Calculated properties

GGA-PBE gives the (110) face of galena (PbS) in Fm3̄m (thickness t = 10.6 Å) (remark: doubtful: the gap is so narrow that the bands may be crossed or inverted) a calculated band gap of 0.09 eV. As measured, bulk PbS (Fm-3m) has a band gap of 0.41 eV (powder, diffuse reflectance).
PET-OMat-S (machine-learned potential) gives Ga_Al[0] in rhombohedral In₂GaAlO₆ in R3 (40-site supercell, all Δμ = 0 relative to the elemental phases) a defect formation energy of 2.89 eV.
GGA-PBEsol predicts that the (10-10) surface of PtVSi in P63/mmc (10.9 Å film) has a mean distance to the nearest neighbour of 2.417 Å, a distance between the film's outermost nuclei of 9.696 Å and a shortest distance between two atoms of 2.324 Å.
GLLB-SC gives a two-dimensional (2D) nanosheet of α-GeSe in Pnma (2-layer stack) a calculated smallest direct gap of 1.697 eV. As measured, GeSe (Pnma) has a smallest direct gap of 1.52 eV (nanostructure, 4 layers, diffuse reflectance).
PBE+D3(BJ) predicts that orthorhombic SbSI in Pnma has a lattice constant a of 8.435 Å, a lattice constant b of 4.055 Å and a lattice constant c of 10.11 Å. When it is measured, a = 8.52, b = 4.1, c = 10.13 Å (diffraction, on the paper's own axes).
PET-OMat-S (machine-learned potential) predicts that B19 MoIr in Pmma has an energy of formation of -0.34 eV per atom.
revPBE gives trigonal Te(101̄1) surface (thickness t = 5.3 Å) a work function of 4.43 eV. Experiment gives Te (P3121) a work function of 4.95 eV.
GGA-PBE predicts that tetragonal KMnP(100) surface in P4/nmm (thickness t = 5.7 Å) (remark: not the ground state) has a mean distance to the nearest neighbour of 2.586 Å, a distance between the film's outermost nuclei of 4.439 Å and a shortest distance between two atoms of 2.217 Å.
PET-OMAD-S (machine-learned potential) gives orthorhombic C₃Si₇ in Imm2 a transverse speed of sound in a polycrystal of 5.467 km/s and an elastic Debye temperature of 757.7 K.
GGA-PBE predicts that Liᵢ[0] in monoclinic ordered Si₁.₅Ge₀.₅C in P2₁ (24-atom simulation cell) has a density of states within about 0.4 eV of the Fermi level of 0.183 states/eV per atom.
PBE+D3(BJ) gives Ge_Sb (site 5 of 5) in trigonal BiSb₅Te₆ in P3m1 (x_Ge = 6.67%) (remark: doubtful: the moment doesn't fit the electron count, so bands are partly filled on this k-mesh) a net spin moment of the cell of 0.770 μB and a largest spin moment on one atom of 0.056 μB.
HSE predicts that In_Sn in a sheet of SnO₂ (x_In = 25%) has an electron affinity of 8.71 eV.
PET-OMat-S (machine-learned potential) predicts that Va_Sb[0] (site 1 of 2) in rhombohedral ordered GaAs₀.₅Sb₀.₅ in R3m (32-site supercell, all Δμ = 0 relative to the elemental phases) has a defect formation energy of 2.26 eV.
rSCAN predicts that Va_Ti[0] in tetragonal TiS₂ in I4₁/amd (S-rich limit, 24-atom supercell) (remark: doubtful: it includes the strain energy of another functional's geometry) has a defect formation energy of 3.62 eV.
GGA-PBE predicts that trigonal ordered In₀.₅Ga₀.₅Bi(112̄0) surface in P3m1 (thickness t = 6.9 Å) has an ionization potential of 4.24 eV.
r2SCAN+rVV10 gives hexagonal close-packed Tc(101̄0) surface (thickness t = 9.4 Å) a density of states within about 0.2 eV of the Fermi level of 0.990 states/eV per atom.
PET-OMat-S (machine-learned potential) predicts that Br substituting for Te in a sheet of GaTe (1 in 18) has a substitution energy of -0.16 eV.
GGA-PBEsol gives Sb_Sn (8-fold site) in shandite-type Ni₃Sn₂S₂ in R3̄m (substituted fraction x = 1/8) a lattice constant a of 5.438 Å, a lattice constant c of 12.98 Å, a mean distance from the doped site to its 8 nearest neighbours of 2.737 Å and a change in volume per atom of 0.134 %.
GGA-PBEsol gives tetragonal ordered Zr₀.₅Ti₀.₅N(110) surface in P4/mmm (thickness t = 8.8 Å) a mean distance to the nearest neighbour of 2.100 Å, a distance between the film's outermost nuclei of 6.754 Å and a shortest distance between two atoms of 1.964 Å.
GGA-PBE predicts that Va_N[0] in tetragonal Hf₃CN₂ in I4/mmm (30-site supercell, all Δμ = 0 relative to the elemental phases) has a defect formation energy of 3.39 eV.
DFT-LDA predicts that CsRbLiInCl6 in F-43m has a mean electronic relative permittivity of 3.207, a long-wavelength refractive index (mean over directions) of 1.791 and a birefringence (extraordinary less ordinary index) of 0.000.
DFT-LDA predicts that wurtzite InSb(112̄0) surface in P6₃mc (thickness t = 7.0 Å) (remark: doubtful: it includes the strain energy of another functional's geometry) has a surface energy of 0.48 J/m².
r²SCAN predicts that the (100) surface of costibite CoSbS in Pmn21 (7.2 Å film) (remark: doubtful: it includes the strain energy of another functional's geometry) has a surface energy of 1.26 J/m².
r²SCAN predicts that F_O (site 3 of 6) in trigonal CuZnO₂ in P3m1 (substituted fraction x = 1/18) has a density of states within about 0.4 eV of the Fermi level of 0.643 states/eV per atom.